First-principles data

crystal & symmetry & observed & theory & remark & ΔH_f [eV per atom] \\
\hline
Ag2GaBTe4 & I-4, no. 82 & - & vdW-DF3-opt2 & doubtful: it includes the strain energy of another functional's geometry & 0.00 \\
Cs3BO3 & P63/m & - & PBEsol & - & -1.95 \\
CaCdGa3 & I-4m2, no. 119 & - & HSE06 & - & -0.35 \\
CsNa2SbSe4 & I-42m, no. 121 & - & PET-OMat-S (machine-learned potential) & - & -0.80 \\
Pb3Ge11 & R3m, no. 160 & - & PBEsol & - & 0.18 \\
orthorhombic-I HfO2 & - & HfO2 (phase not stated): formation enthalpy = -1110 kJ/mol & optB88-vdW & doubtful: it includes the strain energy of another functional's geometry & -3.89 \\
La2InAl & P4/mmm & - & WC & - & -0.41 \\
TaAu2 & P63/mmc, no. 194 & - & PET-OMat-S (machine-learned potential) & - & 0.09 \\
half-Heusler MgPdSb & F-43m & - & r2SCAN+SOC & - & -0.66 \\
Hf3NbCN3 & Pm-3m & - & SevenNet-l3i5 (machine-learned potential) & - & -1.42 \\
Pd5Mn & Cmmm, no. 65 & - & r²SCAN & - & -0.28 \\
RuRh3 & Cmmm, no. 65 & - & TPSS & - & 0.03 \\
SrPtCuZn & R3m, no. 160 & - & r2SCAN+SOC & doubtful: it includes the strain energy of another functional's geometry & -0.52 \\
NiSe6Br2 & P-1 & - & SCAN & doubtful: it includes the strain energy of another functional's geometry & -0.20 \\
Ti4MoRu3 & P4/mmm, no. 123 & - & rVV10 & doubtful: it includes the strain energy of another functional's geometry & -0.56 \\
NaNCO & R3m & formation enthalpy = -405 kJ/mol (298.15 K, critically evaluated thermochemical data) & HSE06 & - & -0.99 \\